DFT results

[HSE] ordered Y2ZnSn0.5Si0.5N4 (Cm, No. 8): theoretical band-gap energy = 1.78 eV
[GAM] Sc2Bi (P4/nmm): theoretical band-gap energy = 0.00 eV
[r²SCAN+SOC] BaIrGe (P4/nmm, No. 129), (1 0 0) surface plane, 8.4 Å film: theoretical band-gap energy = 0.00 eV
[LDA] 2H-VS2 (P63/mmc), sheet, 2 layers: theoretical band-gap energy = 0.00 eV
[LDA] Pd3NiCu2 (P4/mmm), (110) surface, 8.3 Å film: theoretical band-gap energy = 0.00 eV
[MVS] InAl2P2As (Cm, No. 8), (0 1 0) surface plane, 10.0 Å film: theoretical band-gap energy = 1.67 eV
[HSE] TlCdSb (Pnma, No. 62), (0 1 0) surface plane, 7.4 Å film: theoretical band-gap energy = 0.49 eV
[HISS] fluorite calcium fluoride, (3 1 1) surface plane, 16.3 Å film: theoretical band-gap energy = 8.58 eV; vs expt.: bulk CaF2 (Fm-3m): band gap = 12.0 eV (approximate value)
[HSE] Y3C (Immm, No. 71), (0 1 0) surface plane, 5.0 Å film: theoretical band-gap energy = 0.00 eV
[HISS] ordered Ta0.5Nb0.5Pd2 (Cmmm, No. 65): theoretical band-gap energy = 0.00 eV
[r²SCAN] CaLa2Pd, (100) slab, about 11 Å thick (on the ordered crystal's own axes), with Mg for the outermost Ca: theoretical band-gap energy = 0.00 eV
[HISS] Sc3PtNi2 (P4/mmm, No. 123): theoretical band-gap energy = 0.00 eV
[HSE12s+SOC] InSn3Bi (P21/m, No. 11), (1 0 0) surface plane, 7.7 Å film: theoretical band-gap energy = 0.00 eV
[GGA-PBEsol] ordered Mg0.75Zn0.25Ga (Immm, No. 71), (1 0 0) surface plane, 7.5 Å film: theoretical band-gap energy = 0.00 eV
[HSE] SrMgGe (Pnma), (001) surface, 8.5 Å film: theoretical band-gap energy = 0.33 eV
[HSE] ScFe4P2 (P42/mnm, No. 136): theoretical band-gap energy = 0.00 eV
[r²SCAN] Ga5P3As2 (Imm2), (010) surface, 9.8 Å film: theoretical band-gap energy = 1.26 eV; vs expt.: bulk GaAs0.4P0.6 (alloy, F-43m): band gap = 2.1 eV (300 K)
[HSE] MgZrZn2, (110) slab, about 9 Å thick, with In for the outermost Mg: theoretical band-gap energy = 0.00 eV
[HISS] TaNbMoMn (P4mm, No. 99): theoretical band-gap energy = 0.00 eV
[HSE] NiAu2Sb6 (P-31m), (11-20) surface, 10.2 Å film: theoretical band-gap energy = 0.00 eV
[r²SCAN] CsCd4P2Bi (C2/m, No. 12): theoretical band-gap energy = 0.00 eV
[vdW-DF2] iridium trioxide (R-3c, No. 167), (11-20) surface plane, 9.6 Å film: theoretical band-gap energy = 0.00 eV
[r²SCAN] FeCo4Ni3 (R3m): theoretical band-gap energy = 0.00 eV
[HSE] Au2Zn3 (P-3m1, No. 164), (10-10) surface plane, 11.1 Å film: theoretical band-gap energy = 0.00 eV